Simulation summary

Task: estimate the r2SCAN+D3(BJ) result for C7H5Br2NO2 [P-1] (-1% uniaxial strain along [001]) (remark: doubtful).
Answer: CBM effective mass 5.62 m_e

Task: estimate the SCAN+rVV10 result for the tantalum tin platinum selenide TaSn2Pt2Se10 [C2/m].
Answer: electronic density of states near the Fermi level (within about 0.4 eV) 0.299 states/eV per atom

Task: estimate the WC result for the strontium magnesium telluride SrMg2Te3 [P-3m1].
Answer: formation enthalpy -1.11 eV atom⁻¹

Experiment gives TaP (I41md) a bulk modulus of 225 GPa (synchrotron XRD in a diamond anvil cell).
Q: What does PET-OMat-S (machine-learned potential) give for the tantalum phosphide TaP [P-6m2]?
A: The compression modulus is 197 GPa.

Q: What does PET-MAD-S 1.6 (machine-learned potential) give for In7AlN8 [Amm2]?
A: The volume is 14.9 Å³/atom.

Task: estimate the MACE-MPA-0 (machine-learned potential) result for TaNi4Al5 intermetallic [P4/mmm] (+1.5% biaxial strain in the (001) plane).
Answer: ΔE vs. the undeformed cell 3.475 meV atom⁻¹ and average in-plane stress (σxx + σyy)/2 (tensile > 0) 2.892 GPa

Q: What does MACE-MPA-0 (machine-learned potential) give for USiS [P4/nmm]?
A: The Voigt–Reuss–Hill shear modulus is 66.16 GPa, the modulus of elasticity (Hill average) is 155.1 GPa, the elastic stiffness constant C11 is 210.2 GPa, the elastic stiffness constant C12 is 116.2 GPa, the elastic stiffness constant C13 is 23.34 GPa and the elastic stiffness constant C33 is 83.95 GPa.

Q: What does DFT (r2SCAN) give for Ag12Sn2BiP [I4/mmm]?
A: The volume is 18.8 Å³/atom.

Task: estimate the OFR2 result for CPb3 [Pmmn].
Answer: electronic density of states near the Fermi level (within about 0.2 eV) 0.462 states/eV per atom

Q: What does MS2 give for MgGa6Al intermetallic [P4/mmm] (at 10 GPa)?
A: The volume is 15.6 Å³/atom.

Task: estimate the SevenNet-l3i5 (machine-learned potential) result for Pd12In3Sn intermetallic [P4/mmm].
Answer: volume 16.6 Å³/atom

Task: estimate the r2SCAN+D4 result for C14H12O8S4 [P-1] (+1% uniaxial strain along [001], other dimensions held).
Answer: theoretical Eg 0.93 eV

Q: What does DD-r2SCANH give for C18H14O2Se2 [P-1] (-0.75% biaxial strain in the (010) plane) (remark: doubtful: the k-mesh, or the interpolation on it, may be too coarse)?
A: The theoretical Eg is 1.18 eV.

Q: What does DFT (LDA) give for C26H8I2F14N2O4 [P-1]?
A: The formation enthalpy is -0.75 eV atom⁻¹.

Task: estimate the DFT-PBEsol result for Ta4TiCrFe2 intermetallic [P4/mmm].
Answer: mass density 13.26 g/cm^3, mean nearest-neighbor separation 2.646 Å, cell length a 3.047 Å, lattice constant c 12.61 Å and mean distance d_avg of the 14 nearest atoms from the Cr site 2.806 Å

Task: estimate the r2SCAN+rVV10 result for SrCa7Ni4 intermetallic [P1] (+1.5% biaxial strain in the (100) plane).
Answer: electronic density of states near the Fermi level (within about 0.4 eV) 0.795 states/eV per atom

Task: estimate the MGGAC result for Hf4ScGaN2 [P-6m2] (-1% uniaxial strain along [1-100]).
Answer: electronic density of states near the Fermi level (within about 0.2 eV) 0.431 states/eV per atom

Q: What does HISS+SOC give for TaPt2Ni intermetallic [I4/mmm]?
A: The theoretical Eg is 0.00 eV.

Task: estimate the DFT-PBEsol result for Zn2Si2PSb2As [C2] (+4.5% biaxial strain in the (001) plane, other dimensions held).
Answer: ΔE vs. the undeformed cell 41.74 meV atom⁻¹ and average in-plane stress (σxx + σyy)/2 (tensile > 0) 5.776 GPa

Q: What does BEEF-vdW give for ScTi2InN [P4/mmm]?
A: The electronic density of states near the Fermi level (within about 0.2 eV) is 0.936 states/eV per atom, the Voigt–Reuss–Hill shear modulus is 63.43 GPa, the modulus of elasticity (Hill average) is 164.2 GPa, the elastic stiffness constant C11 is 208.0 GPa, the elastic stiffness constant C12 is 130.4 GPa and the elastic stiffness constant C13 is 76.65 GPa.

Q: What does rev-vdW-DF2 give for the zirconium sulfide ZrS3 [Cmcm] (+0.5% uniaxial strain along [001])?
A: The ΔE vs. the undeformed cell is 0.195 meV atom⁻¹ and the σ_uniaxial (tensile > 0) is 0.685 GPa.

Task: estimate the DFT (r2SCAN) result for Ag2Cu3Al5 intermetallic [Cm] (-0.8% biaxial strain in the (100) plane).
Answer: longest Al–neighbour distance in the first coordination sphere 3.258 Å and out-of-plane strain normal to (100) 0.604 %

Q: What does DFT (r2SCAN) give for the calcium hafnium titanium oxide Ca3HfTiO7 [I4mm]?
A: The cell length a is 3.972 Å, the lattice constant c is 19.76 Å, the mass density is 4.886 g/cm^3 and the mean nearest-neighbor separation is 2.071 Å.

Q: What does hybrid DFT (HSE06) give for the strontium scandium niobium oxide Sr2ScNbO6 [C2/m]?
A: The theoretical Eg is 4.55 eV.

Q: What does DFT (r2SCAN) give for Co4FePtNi12 [P-1] (-2% uniaxial strain along [100])?
A: The electronic density of states near the Fermi level (within about 0.4 eV) is 0.932 states/eV per atom, the spin polarization near the Fermi level is -70.34 %, the highest spin moment of any atom is 3.087 μB, the ΔE vs. the undeformed cell is 3.918 meV atom⁻¹ and the σ_uniaxial (tensile > 0) is -5.859 GPa.

Q: What does DFT (r2SCAN) give for KIn3Sb2Te2 [P-4m2] (remark: doubtful: the cell is unstable against strain in DFT)?
A: The elastic stiffness constant C11 is 54.12 GPa, the elastic stiffness constant C12 is 9.82 GPa, the elastic stiffness constant C13 is 21.77 GPa, the elastic stiffness constant C33 is 48.07 GPa and the elastic stiffness constant C44 is -21.86 GPa.

Q: What does HSE12s give for Pb2CoTeO6 [R-3]?
A: The magnetization M is 0.30 Bohr magnetons per atom.

Task: estimate the optB86b-vdW result for Ta2CrOs intermetallic [P4/mmm].
Answer: volume 15.3 Å³/atom

Task: estimate the HSE03 result for RaSrCaFeS6 [F-43m] (spins ferromagnetic).
Answer: highest spin moment of any atom 2.979 μB

Q: What does r2SCAN+rVV10 give for Ni6TeSe7 [Cm]?
A: The electronic density of states near the Fermi level (within about 0.4 eV) is 0.448 states/eV per atom.

Q: What does DFT (r2SCAN) give for Ti2Zn3Rh3 [R-3m]?
A: The formation enthalpy is -0.45 eV atom⁻¹.

Q: What does DFT-PBEsol give for WLi6 intermetallic [Fm-3m] (remark: doubtful: a missing or small moment may come from starting with too little spin, or none; without LO-TO splitting)?
A: The highest optical phonon frequency at Γ is 414 cm⁻¹.